TaVO5 (space group Pnma), -1.2% biaxial strain in the (001) plane
functional: DFT (PBEsol)
electron band mass: 0.70 mₑ

ZrMo3N4 (space group Cmmm), on the lattice of ZrTi3N4
functional: DFT (PBEsol)
electronic DOS in a window of about ±0.2 eV centered on the Fermi energy: 0.625 states/eV per atom

Mg3ZnO4 (space group I4/mmm)
functional: rigid-ion Morse (force field)
V/N: 9.4 Å^3/atom

KCr₃TaO₉ (space group Pmn2₁, no. 31)
functional: PBE+U
largest atomic spin magnetic moment: 2.420 μB

hcp titanium, biaxially strained by +1.6% in the (0001) plane
functional: DFT (PBE)
computed E_g: 0.00 eV
lab value: unstrained Ti (P63/mmc): band gap = 0 eV (a metal, no gap)

ordered In₀.₅GaAl₀.₅O₃ (space group Cm, no. 8), biaxially strained by -0.75% in the (010) plane
functional: SevenNet-l3i5 (machine-learned potential)
elastic strain energy: 1.210 meV per atom
mean biaxial stress (tension positive): -2.244 GPa

Al₄WC₅ (space group R3̄m, no. 166)
functional: DFT (PBEsol)
E_form: 0.31 eV/atom

AlB2-type VB2 (space group P6/mmm), at 16 GPa
functional: DFT (PBE)
electronic DOS in a window of about ±0.2 eV centered on the Fermi energy: 0.385 states/eV per atom
average Fermi velocity: 5.143 10⁵ m/s

Sc2InAl2N5 (space group Immm)
functional: PET-MAD-S 1.6 (machine-learned potential)
E_form: -1.32 eV/atom

zirconium germanate (space group P4/nbm, no. 125)
functional: DFT (PBEsol)
V/N: 10.3 Å^3/atom
lab value: ZrGeO4 (I41/a): volume = 10.41 Å³/atom (diffraction)

Ga₃PAs₂ (space group Pmm2, no. 25)
functional: DFT (PBEsol)
V/N: 21.8 Å^3/atom

Ag₂HgSnSe₄ (space group I4̄2m, no. 121)
functional: MACE-MPA-0 (machine-learned potential)
V/N: 29.3 Å^3/atom
lab value: Ag2HgSnSe4 (Pmn21): volume = 27.13 Å³/atom (diffraction)